Calculated properties

compound  symmetry  case  expt.  functional  remark  result
Na$_2$ZnSiO$_4$  Pc  -  -  revPBE  doubtful  hole mass (harmonic mean over directions) 4.978 m_e
HfTiSi2O8  I-4m2  +1.2% biaxial strain in the (001) plane  -  DFT-PBE  -  strain normal to the (001) plane -0.763 %
rutile FeF$_2$  -  -  density = 4.28 g/cm³ (rutile), a = 4.696, c = 3.308 Å (experiment column)  DFT-PBEsol  -  density 4.342 g/cm³; mean distance to the nearest neighbour 1.984 Å; lattice constant a 4.649 Å; lattice constant c 3.321 Å; mean distance from the Fe site to its 6 nearest neighbours 2.069 Å
ZrSn$_3$C$_4$  P$\bar{4}$3m  +1.5% uniaxial strain along [001]  -  RPBE  doubtful: it includes the strain energy of another functional's geometry  energy relative to the unstrained cell -1.283 meV/atom
CuGaS2  P4/mmm  -  -  PET-OMat-S (machine-learned potential)  -  energy of formation -0.3 eV per atom
trigonal Mg$_3$Sb$_2$  -  -  formation enthalpy = -68.1 kcal/mol  PET-MAD-S 1.6 (machine-learned potential)  -  energy of formation -0.5 eV per atom
BaZrS3  P3m1  -  -  optB88-vdW  -  elastic constant C13 45.99 GPa; elastic constant C33 73.84 GPa; elastic constant C44 36.53 GPa
B1 SrO  -  -  volume = 17.18 Å³/atom (diffraction)  rigid-ion Morse (force field)  -  volume 17 Å³ per atom
Ga$_4$Te$_2$SeS  Cm  -  -  PET-OMAD-S (machine-learned potential)  -  energy of formation -0.3 eV per atom
Sr$_2$HfZrO$_6$  P4/mmm  on the lattice of Ba2HfZrO6  -  DFT-PBE  -  theoretical band gap 3.4 eV
In2Ga3AuBi6  P3m1  -  -  DFT (LDA)  -  energy of formation 0.1 eV per atom
Ag$_2$CuSn  Pmn2$_1$  -1.5% biaxial strain in the (001) plane, other dimensions held  -  PET-MAD-S 1.6 (machine-learned potential)  -  energy relative to the unstrained cell 5.064 meV/atom; mean in-plane stress, positive in tension -3.260 GPa